{"formula": "elemental antimony", "sg": "P4/mmm", "xc": "DFT (PBEsol)", "mean atomic volume [Å³ per atom]": 28.7, "observed": "Sb (R-3m): volume = 29.96 Å³/atom (4 K, diffraction)"}
{"formula": "Hf7ZrC2N2", "sg": "Pmm2", "xc": "r2SCAN meta-GGA", "mean atomic volume [Å³ per atom]": 15.9}
{"formula": "double perovskite NaLa2TaO6", "xc": "r2SCAN meta-GGA", "mean atomic volume [Å³ per atom]": 13.9}
{"formula": "Cs3MoO3H3", "sg": "R3", "case": "+1% uniaxial strain parallel to [1-100]", "xc": "DFT (PBEsol)", "mean atomic volume [Å³ per atom]": 19.8}
{"formula": "C4H4N2O3", "sg": "P-1", "case": "at 1.5 GPa", "xc": "r2SCAN+D3(BJ)", "mean atomic volume [Å³ per atom]": 8.2, "observed": "C4H4N2O3 (P-1) at ambient pressure: volume = 9.08 Å³/atom (150 K, diffraction)"}
{"formula": "AuAgSn4", "sg": "Imma", "xc": "DFT (PBEsol)", "mean atomic volume [Å³ per atom]": 24.8}
{"formula": "elemental nitrogen", "sg": "C2/m", "case": "at a pressure of 0.5 GPa", "xc": "r2SCAN+D3(BJ)", "mean atomic volume [Å³ per atom]": 17.9}
{"formula": "phosphorus(III) fluoride", "sg": "Ama2", "case": "-0.75% (100) biaxial strain", "xc": "rev-vdW-DF2", "mean atomic volume [Å³ per atom]": 16.7}